Calculated properties

When cubic beryllium aluminium oxide (space group Fd-3m) is calculated with the learned potential PET-MAD, at its own relaxed structure and not DFT's, the mean atomic volume of the MLFF-optimized structure is 8.12 Å3/atom, the ML-potential energy of formation for structures optimised with the same potential is -3.184 eV/atom and the formation energy with respect to competing phases, with relaxations and energies from the same ML interatomic potential is 52 meV atom⁻¹. Experimentally, BeAl2O4 (Pnma) has a volume of 8.12 Å³/atom (298 K, diffraction) and a formation enthalpy of -2301 kJ/mol (298 K).